First-principles data

MnPt2Ni2 (space group C2/m) by LDA (remark: not the ground state) -> magnetic moment 0.94 μB per atom
orthorhombic VCu5 (space group Cmmm) by PBEsol (remark: not the ground state) -> magnetic moment 0.34 μB per atom
triclinic CuC2N2S2 (space group P-1) by HSE06 -> magnetic moment 0.00 μB per atom
orthorhombic Pd3RhCo6 (space group Amm2) by r²SCAN -> magnetic moment 1.32 μB per atom
full-Heusler Co2MnGa, -1% biaxial strain parallel to (111) by r²SCAN -> magnetic moment 1.08 μB per atom; vs experiment: unstrained Co2MnGa (L21 full Heusler (Cu2MnAl type), Fm-3m): saturation moment per atom = 1.012 μB (magnetometry)
TiNb2CN2 (space group P3m1) by HSE06 -> magnetic moment 0.04 μB per atom
tetragonal europium disilicide (space group I4/mmm) by HSE12s -> magnetic moment 2.34 μB per atom
orthorhombic VCrPt4 (space group Pmmm), uniaxial strain ∥ [010]: +3%, transverse dimensions constant by r²SCAN (remark: doubtful) -> magnetic moment 0.26 μB per atom
cubic Co3PtN (space group Pm-3m), +2% biaxial strain parallel to (001) by HSE12 -> magnetic moment 1.23 μB per atom
cubic NiCuZnAl (space group F-43m), fixed PdCuZnAl cell by LDA -> magnetic moment 0.00 μB per atom
rhombohedral lanthanum orthoferrite, uniaxial [0001] strain of -2% by r²SCAN+rVV10 -> magnetic moment 0.95 μB per atom; vs experiment: unstrained LaFeO3 (orthorhombic perovskite, Pnma): saturation moment per atom = 0.0088 μB (single crystal, in a saturating field, weak ferromagnetic moment of canted antiferromagnet, bulk)
monoclinic Ca2Mn2Ge2C (space group C2/m) by HSE06 -> magnetic moment 1.05 μB per atom
rhombohedral NiSnF6 (space group R-3) by r²SCAN -> magnetic moment 0.25 μB per atom
tetragonal Zr4FePd (space group P4/mmm) by WC -> magnetic moment 0.14 μB per atom
paramontroseite vanadium dioxide, +1.2% biaxial strain parallel to (010) by PBEsol -> magnetic moment 0.33 μB per atom
cubic Mn2CoGa (space group F-43m), (001) plane strained biaxially by +3.6%, remaining dimensions unchanged by r²SCAN -> magnetic moment 2.03 μB per atom; vs experiment: unstrained Mn2CoGa (F-43m): saturation moment per atom = 0.525 μB (5 K, magnetometry)